Computed values

Mg3ZnO4 (P2/m)
functional: HSE06
calculated minimum direct band gap: 4.505 eV

MoSSe, two-dimensional (2D) nanosheet, isotropic in-plane strain of -1.5%
functional: PBEsol
calculated minimum direct band gap: 1.638 eV

GaBN2 (P-62m), at 0.5 GPa
functional: HSE06@PBE
calculated minimum direct band gap: 3.593 eV

SrPbGeO4 (P212121)
functional: PBE
remark: doubtful: the k-points may have missed a band edge, or a crossing of bands
calculated minimum direct band gap: 3.568 eV

zincblende SZn (F-43m), -3.6% (001) biaxial strain
functional: HSE06
calculated minimum direct band gap: 3.487 eV
observed: unstrained SZn (sphalerite, F-43m): band gap 3.6 eV

FeNNa (P63mc), -0.5% (10-10) biaxial strain
functional: PBE
calculated minimum direct band gap: 0.657 eV

MnPS3 (C2/m)
functional: r²SCAN+rVV10
calculated minimum direct band gap: 1.835 eV
observed: optical gap 3.0 eV (monoclinic)

MgSc2Se4 (Fd-3m), on the lattice of MgSc2S4
functional: r2SCAN
calculated minimum direct band gap: 1.273 eV
observed: unstrained MgSc2Se4 (Fd-3m): band gap 2.3 eV (powder, optical absorption)

CdCl6K2Pb (P4/mmm)
functional: HSE06@PBE
calculated minimum direct band gap: 3.032 eV

NaBaCeAsO6 (F-43m), -1.5% biaxial strain in the (001) plane
functional: HSE06
calculated minimum direct band gap: 3.828 eV

BaLa3SSb3 (P-6m2)
functional: PBE
calculated minimum direct band gap: 1.097 eV

ordered AlP0.75As0.25 (Cm)
functional: SCAN
calculated minimum direct band gap: 2.055 eV

2H-GaP, +1.6% [11-20] uniaxial strain
functional: PBE0@PBE
calculated minimum direct band gap: 2.643 eV
observed: GaP (wurtzite, P63mc): band gap 2.13 eV (nanostructure, 4 K)

ordered Ge0.5Si0.5O2 (Cmmm), under +3% shear between [001] and [010]
functional: LDA
calculated minimum direct band gap: 3.396 eV

In3NaP4Sr (P-43m)
functional: GW (G₀W₀@PBE)
calculated minimum direct band gap: 0.738 eV

Al2PSb (P3m1), -1.5% uniaxial strain along [11-20]
functional: HSE06@PBE
calculated minimum direct band gap: 0.865 eV